Computed values

Sn₂GeSiO₈ (Pm, no. 6) was studied in rigid-ion Morse (force field), where its volume per atom equals 10.4 Å³ per atom.

Within PBE+D3(BJ), a sheet of ZrS2 is found to have a unit cell dimension a of 3.642 Å, an average nearest-neighbor distance ⟨dNN⟩ of 2.559 Å and a vertical height h between the lowest and highest atoms of 2.917 Å.

Within PET-OMAD-S (machine-learned potential), TaNb₃BiAsP₂ (Pm, no. 6) (superlattice with 2/2 periodicity) is found to have a ΔEf of -0.57 eV/atom.

Within LDA, VSnSe₂S₂ (P2/m, no. 10) (superlattice with 2/2 periodicity) is found to have a mean density of states in a window of roughly ±0.4 eV centred on EF of 0.575 states/eV per atom, a near-EF spin polarization of 20.94 % and a largest local spin magnetic moment μ_spin of 0.589 Bohr magnetons.

LiTaO₃ (R-3c, no. 167) was studied in PBEsol, where its volume per atom equals 10.6 Å³ per atom. Experiment gives LiTaO3 (R3c) a volume of 10.57 Å³/atom (293 K, diffraction).

Within EAM (force field), NiPtAg₂Cu₄ (P4/mmm, no. 123) (superlattice with 2/2 periodicity) is found to have a volume per atom of 13.6 Å³ per atom.

CuTaO₃ (R-3c, no. 167) was studied in PBEsol (remark: doubtful), where its reciprocal of the direction-averaged inverse hole effective mass equals 3.051 m_e.

Zr2CS MAX phase (P63/mmc) was studied in LDA (VWN), where its mean density of states in a window of roughly ±0.4 eV centred on EF equals 0.243 states/eV per atom.

Within optB88-vdW, ThNBr (P4/nmm, no. 129) is found to have a CBM effective mass of 0.74 m_e.

Within HSE06@PBE, Na₂Bi₂S₃Se (Imm2, no. 44) is found to have a theoretical energy gap of 1.14 eV.

Ag2Cu2NiPdSn2 (Pm) (1 + 1 superlattice) was studied in PBEsol, where its ΔEf equals -0.08 eV/atom.

NaNbO₃ (Amm2, no. 38) was studied in GW (G₀W₀@PBE), where its theoretical energy gap equals 3.57 eV. In experiments on NaNbO3 (Pbcm), the band gap is 3.4 eV (photoconductivity).

Within SCAN, Ba₄BiSb (I4mm, no. 107) (superlattice with 1/1 periodicity) (remark: doubtful: it includes the strain energy of another functional's geometry) is found to have a ΔEf of -0.94 eV/atom.

Within PBE, InAlPAs (Pm) is found to have an average distance d_avg from Al to the 4 nearest atoms of 2.475 Å.

ordered NbAs₀.₅P₀.₅ (Cm, no. 8) was studied in PBE, where its unit cell dimension a equals 12.06 Å, its lattice constant b equals 3.400 Å, its c-axis lattice parameter equals 6.842 Å, its ρ equals 7.196 g/cm3, its average nearest-neighbor distance ⟨dNN⟩ equals 2.561 Å and its ∠(a, c) of the conventional cell equals 106.3 deg.

A freestanding sheet of ScSbTe₃ was studied in r²SCAN+rVV10, where its theoretical energy gap equals 1.19 eV.

A freestanding sheet of GaSe (parallel-stacked bilayer, Se on top of Ga) was studied in HSE06@PBE, where its conduction band minimum below the vacuum level equals 3.65 eV.

Sn₂Ge₂SSeTe₂ (Pm, no. 6) (superlattice with 2/2 periodicity) was studied in r²SCAN+rVV10, where its theoretical energy gap equals 0.56 eV.

A sheet of BiSbSe3 (two layers, turned 180°, Se over Sb) was studied in HSE06 (remark: doubtful), where its VBM depth below vacuum equals 5.70 eV.

AlGaCO (R3m, no. 160) (superlattice with 1/1 periodicity) was studied in optB88-vdW (remark: doubtful: it includes the strain energy of another functional's geometry), where its ΔEf equals -1.01 eV/atom.

Within WC, C15 ZrV₂ (remark: doubtful: it includes the strain energy of another functional's geometry) is found to have a ΔEf of 0.04 eV/atom.

Within PBE, Ti₂Ni₂SiGe (R3m, no. 160) (superlattice with 1/1 periodicity) is found to have a volume per atom of 14.8 Å³ per atom.

Within WC, a freestanding sheet of WTe₂ (bilayer, 180° twist, Te on top of W) is found to have a conduction band minimum below the vacuum level of 3.67 eV.

Y₂TaNbO₈ (P2, no. 3) (superlattice with 1/1 periodicity) was studied in PBEsol, where its volume per atom equals 12.1 Å³ per atom.

fluorite-type SrCl₂ was studied in PBE, where its unit cell dimension a equals 7.031 Å, its ρ equals 3.030 g/cm3, its average nearest-neighbor distance ⟨dNN⟩ equals 3.044 Å and its average distance d_avg from Sr to the 8 nearest atoms equals 3.044 Å. When it is measured, a = 6.98 Å (C1 (fluorite or antifluorite type)) and the density is 3.052 g/cm³ (fluorite, 300 K, X-ray density).

Within PBE+D3(BJ), a sheet of HfSe2 (two layers, parallel, Se over a deeper Se) is found to have a theoretical energy gap of 0.42 eV.

Within optB88-vdW, PtPdTe2S2 (Pm) is found to have a ΔEf of -0.32 eV/atom.

Within HSE06@PBE, a freestanding sheet of SnSe₂ (parallel-stacked bilayer, Se on top of Sn) is found to have a theoretical energy gap of 1.20 eV.

MoReS₂TeSe (Pm, no. 6) (superlattice with 1/1 periodicity) was studied in PBE+D3(BJ), where its volume per atom equals 19.1 Å³ per atom.

GaN was studied in PBEsol, where its CBM effective mass equals 0.15 m_e. Experiment gives it an electron mass of 0.2 m_e (wurtzite, 300 K).

Ni₂InSb (Pmn2₁, no. 31) was studied in r2SCAN, where its theoretical energy gap equals 0.00 eV.

A freestanding sheet of CoTe₂ (two stacked monolayers, same orientation, tellurium above deeper-lying tellurium) was studied in LDA, where its mean density of states in a window of roughly ±0.2 eV centred on EF equals 0.529 states/eV per atom and its bilayer binding energy equals 0.657 J/m².